Simulation summary

formula, space group, case, method, remark, result, experiment
Al2O3, P3121, -, vdW-DF-C09, -, calculated VBM–CBM gap 3.29 eV, "Al2O3 (α, R-3c): band gap = 8.8 eV (direct)"
ordered GaTe₀.₅Se₀.₅, -, free-standing 2D crystal, r2SCAN meta-GGA, doubtful, CBM depth below vacuum 4.04 eV, -
high-temperature clinoenstatite (magnesium metasilicate), #15, +1% uniaxial strain parallel to [100], rigid-ion Morse (force field), -, strain-induced change in total energy 0.414 meV/atom; axial stress under uniaxial loading (tensile positive) 1.171 GPa, -
delafossite CoPdO₂, -, -, DFT (PBEsol), -, atomic volume 10.1 A^3/atom, -
O3-VNaS₂, -, -, DFT (PBEsol), -, ΔH_f -1.04 eV atom⁻¹, -
monoclinic SnGe₃Se₃Te, #6, +3.6% [100]/[010] shear strain, SCAN, doubtful, conduction-band effective mass 0.23 mₑ, -
O3-sodium cobalt oxide, -, "uniaxial [0001] strain of -4.5%, laterally clamped", DFT (PBEsol), doubtful, total (electronic + ionic) dielectric constant 10.5, -
α-tin monosulfide, #62, "uniaxial [001] strain of +1%, laterally clamped", HSE06 hybrid DFT, -, calculated VBM–CBM gap 1.30 eV, "unstrained SnS (orthorhombic, Pnma): band gap = 1.1 eV (approximate)"
SiGe, P3m1, -, BLYP, -, atomic volume 23.1 A^3/atom, -
post-perovskite PtCaO₃, -, -, DFT (PBEsol), -, calculated smallest valence-to-conduction band gap at the same k-point 1.329 eV, -
Y2Au2MgSn, P3m1, -, DFT-LDA, -, density of states within about 0.2 eV of the Fermi energy 0.832 states/eV per atom, -
orthorhombic InS, Pnnm, -, DFT-LDA, -, atomic volume 22.4 A^3/atom, volume = 23.29 Å³/atom (diffraction)
hexagonal CuZr, #187, -, DFT-LDA, -, calculated VBM–CBM gap 0.00 eV, -
monoclinic CrMo₂W₃N₆, #12, +1.2% isotropic strain within the (001) plane, DFT (PBE), -, maximum first-shell bond length around nitrogen 2.296 Å; strain component in the direction normal to (001) -0.786 %, -
hexagonal InCsO₂, #194, P = 4 GPa, DFT-LDA, -, orientationally averaged effective hole mass (harmonic average) 0.893 mₑ, -
tetragonal ZrHfSi₂O₈, #119, -, DFT (PBE), doubtful, conduction-band effective mass 2.15 mₑ, -